Calculated properties

| Formula | Space group | Functional | Computed band gap [eV] | measured |
|---|---|---|---|---|
| rhombohedral SnGeO3 | R-3 | HSE06 hybrid DFT | 2.8 | - |
| trigonal (CH4)2(S6) | P-3 | HSE06 hybrid DFT | 3.3 | - |
| tetragonal MoO3 | I-42d | G0W0 with spin-orbit coupling | 3.7 | MoO3 (orthorhombic layered, Pnma): band gap = 3.0 eV |
| tetragonal Zn3Al6SiP4Se8 | I-42m | HSE06 hybrid DFT | 2.6 | - |